DFT results

| Crystal | Space group | System | measured | Method | V/N [Å³ per atom] |
|---|---|---|---|---|---|
| In6S7 | P21/m | -1.5% biaxial strain in the (001) plane | unstrained In6S7 (P21/m): volume 22.86 Å³/atom (diffraction) | MACE-MPA-0 (machine-learned potential) | 23.8 |